Simulation summary

h-BN (space group P6<sub>3</sub>/mmc), uniaxial strain ε = +1% along [11-20] / r2SCAN+rVV10 (remark: without LO-TO splitting) / maximum zone-center phonon frequency (no LO-TO splitting): 1349 cm-1; vs experiment: unstrained BN (hexagonal, AA' stacking, P63/mmc): highest zone-centre phonon 1367 cm⁻¹ (infrared spectroscopy)
HfThCl8 (space group I-4m2) / PET-OMat-S (machine-learned potential) / K<sub>0</sub>: 35 GPa
Ge<sub>3</sub>Ga<sub>3</sub>Sb<sub>3</sub>SeS<sub>2</sub> (space group P31m) / HSE06+D3(BJ) / volume: 25.0 Å3/atom
In5Ga2P5As2 (space group R3m) / PET-MAD-S 1.6 (machine-learned potential) / wavenumber of the lowest-lying optical phonon at the Brillouin zone centre (negative if imaginary): 30.31 cm-1
NaIn<sub>2</sub>GaI<sub>4</sub> (sodium indium gallium iodide) (space group P2/m) / rev-vdW-DF2 (remark: doubtful: it includes the strain energy of another functional's geometry) / E<sub>f</sub>: -0.88 eV per atom
SrNbO3 (space group Imma) / rSCAN / average DOS within approximately ±0.4 eV of the Fermi level: 0.259 states/eV per atom
BiInO3 (space group Pna21) / r²SCAN / volume: 14.1 Å3/atom; vs experiment: volume 13.99 Å³/atom (diffraction)
Ba<sub>2</sub>HfOS<sub>3</sub> (space group Immm) / DD-r2SCANH / theoretical energy band gap: 3.13 eV